Calculated properties

Ba5Hf3Sb2O15 in P4/nmm, tetragonal, nonmagnetic calculation; r2SCAN; formation energy -3.08 eV/atom
PdAgBe4 in F-43m; anisotropic Eliashberg theory in PBEsol; superconducting temperature by anisotropic Eliashberg theory 0.0 K
LiB6C in Amm2, orthorhombic; r2SCAN, of the electrons alone, at long wavelengths; refractive index 2.687; birefringence 0.428
Li2Zn2Ga3P5 in I-4m2, tetragonal; r2SCAN+rVV10; density 3.98 g/cm³; energy above competing phases 66 meV/atom; cohesive energy 3.30 eV/atom
Cu2Hg2AsI3 in P-4m2, tetragonal; a calculation of effective masses (r2SCAN on HSE06's structure, without spin-orbit coupling); mean hole mass 1.18 mₑ; density-of-states mass of the electrons 0.05 mₑ; electron mass in the lightest direction 0.06 mₑ; electron mass in the heaviest direction 0.07 mₑ; electrons' distance to the next band at their edge 2.26 eV; density-of-states mass of the holes 1.68 mₑ
CoTe2 in C2/m; r2SCAN+rVV10; formation energy -0.18 eV/atom; vs expt.: CoTe2 (Pnnm): formation enthalpy -19.5 kcal/mol (measured at 603-723 K, corrected to 298 K with estimated heat capacity change, emf cell)
Li3MgPd2Si2 in R3m, rhombohedral; PBEsol; density 4.86 g/cm³; states at Fermi level 0.32 per eV per atom
norsethite BaMg(CO3)2 in R-3m, rhombohedral; r2SCAN; formation energy -2.33 eV/atom; vs expt.: formation enthalpy -2351 kJ/mol (powder, 298.15 K, temperature dependence of the solubility product)
PbF2 in Amm2, orthorhombic; r2SCAN; electronic permittivity 3.51; lowest optical vibration at Γ 17 cm⁻¹; highest vibration at Γ, with the longitudinal shift 374 cm⁻¹; mean frequency of the polar vibrations 52 cm⁻¹; vs expt.: PbF2 (phase not stated): electronic permittivity 3.08
SiNCl in Pmmn, orthorhombic; r2SCAN+D4; density 2.68 g/cm³; energy above competing phases 275 meV/atom
hexagonal Pr(OH)3; r2SCAN; largest Brillouin figure n⁷p²/ρv 59.3 10⁻⁹ m² s/kg; change of the mean refractive index with pressure 5.94 10⁻³ per GPa; largest acousto-optic figure of merit for longitudinal sound 2.44 10⁻¹⁵ s³/kg
Ti2CSb2 in P-3m1, trigonal; a learned potential, on a structure that the potential relaxed and DFT didn't; volume by a learned potential, on a structure that it relaxed and DFT didn't 18.11 Å³ per atom; formation energy by a learned potential, on a structure that it relaxed and DFT didn't -0.589 eV per atom; energy above rivals by a learned potential, on a structure that it relaxed and DFT didn't 56 meV per atom
NbS2Cl2 in C2/m, monoclinic; vdW-DF3-opt2; net magnetic moment 0.00 μB/atom
PbTeCl4 in I4/m; r2SCAN+rVV10; theoretical band gap 1.46 eV
PbZn4Te5 in P3m1; HSE06; theoretical band gap 1.82 eV
PbBrF in P4/nmm, tetragonal; HSE06; theoretical band gap 3.56 eV